Calculated properties

formula; symmetry; case; method; remark; result; expt.
BaAu2O4; I41/a; -; HSE06 hybrid DFT; -; average volume per atom 15 A^3/atom; volume 15.14 Å³/atom (diffraction)
CaGa2Te4; Cccm; -; a fit to the RPA's screening (on r2SCAN's bands); -; range-separation parameter 1.15 Å⁻¹; -
wittichenite (BiCu3S3); -; -; DD-RSH-CAM with spin-orbit coupling; -; calculated electronic band gap 1.5 eV; band gap 1.2 eV (wittichenite)
Pr6MoO12; R-3; -; r2SCAN meta-GGA; -; "shear modulus 58 GPa; Young's modulus 153 GPa"; -
Ca2PbSnTe4; R-3m; temperature: 300; r2SCAN+rVV10; -; "maximum directional lattice thermal conductivity at room temperature from the Boltzmann transport equation with r2SCAN 1.64 W/mK; isotopically pure average lattice thermal conductivity at room temperature (r2SCAN, BTE) 1.62 W/mK; 4-phonon to total scattering rate ratio for heat-carrying modes (phonon BTE, r2SCAN, 300 K) 16.0 %; cutoff MFP giving half of the total lattice thermal conductivity at room temperature by the BTE with the r2SCAN meta-GGA 20.3 nm; aa component of the lattice thermal conductivity tensor at room temperature (BTE with r2SCAN force constants) 1.64 W/mK; κL along b at room temperature (r2SCAN, phonon BTE) 1.64 W/mK"; -
AgScO2; P63/mmc; -; Boltzmann equation in r2SCAN; -; "wave-like tunneling fraction of the lattice thermal conductivity at room temperature from the Boltzmann transport equation with r2SCAN 0.77 %; κL,max/κL,min at room temperature (r2SCAN, BTE) 1.68; smallest eigenvalue of the κL tensor at room temperature (r2SCAN-BTE) 20.81 W/mK; r2SCAN BTE mode-averaged phonon linewidth normalized by frequency at room temperature 2.60 %; r2SCAN direction-averaged lattice thermal conductivity κL at room temperature 25.5 W/mK"; -
dicalcium uranate; C2/c; -; r2SCAN meta-GGA; -; B0 102 GPa; -
PrPd2Ga3; P6/mmm; -; r2SCAN meta-GGA; -; "shear modulus 54 GPa; Young's modulus 141 GPa"; -
LiGeBO4; I-4; -; HSE06 hybrid DFT; -; "calculated smallest direct band-gap energy Eg,dir 7.06 eV; calculated band-gap energy (incl. SOC) 6.78 eV"; -
ScTiAs; P4/nmm; -; r2SCAN+rVV10, from the optical spectrum; -; ωp,intra 2.28 eV; -
Ti2ON2; P1; -; r2SCAN meta-GGA; without LO-TO splitting; highest phonon wavenumber at q = 0 (without LO–TO splitting) 801 cm-1; -
Na2ZnIn3; R-3m; -; r2SCAN meta-GGA; -; "spectral width of the hyperbolic region 0.00 eV; chroma √(a*² + b*²) 5; L* value 92.6; a* (+ red, − green) -2; CIE b* 5; lowest of the three principal plasma energies 4.68 eV"; -
NbMoGaC; P63mc; spin-orbit: if heavy; r2SCAN with the coupling to phonons; -; γ (r2SCAN, with SOC correction if any) 9.45 mJ/(mol K²); -
Mg3Ge9B36C; R3m; -; HSEsol; -; "calculated smallest direct band-gap energy Eg,dir 1.67 eV; theoretical density 3.82 g/cm³; energy above the lowest-energy combination of other phases 22 meV atom⁻¹"; -
Y3IrO6; R-3; -; HSE06 hybrid DFT; -; magnetic moment 0.0 μB per atom; -
Ca2NiSi; R3m; -; r2SCAN meta-GGA; -; "theoretical density 2.63 g/cm³; energy above the lowest-energy combination of other phases 17 meV atom⁻¹; atomisation energy per atom 3.84 eV/atom; DOS at EF 0.60 per eV per atom"; -